Formula  Space group  Case  Functional  Proportion of lattice thermal conductivity due to interband phonon tunnelling at 300 K (Boltzmann transport, machine-learned interatomic potential) [%]  Γ$_{4ph}$/Γ$_{total}$ of heat-carrying modes (300 K, BTE, ML potential) [%]  Thermal-conductivity-weighted median phonon mean free path at 300 K from the BTE with a machine-learning interatomic potential [nm]  κ$_{ph}$(300 K) along a from Boltzmann transport with a machine-learned force field [W/(m K)]  κ$_{L}$ along b at 300 K (BTE, MLIP) [W/(m K)]  Lattice thermal conductivity κ$_{L}$ in the c direction at 300 K from the phonon BTE with a machine learning interatomic potential [W/(m K)]  experimental value
hexagonal ordered In$_{0.25}$Ga$_{0.75}$N  P6$_{3}$mc, No. 186  temperature: 300  Boltzmann equation in PET-MAD, on a structure that the potential relaxed and DFT didn't  0.00  5.0  437.2  75.05  75.05  86.65  In0.25Ga0.75N (alloy, P63mc): thermal conductivity 2.8 W/(m K) (film, 608 nm, 295 K, time-domain thermoreflectance)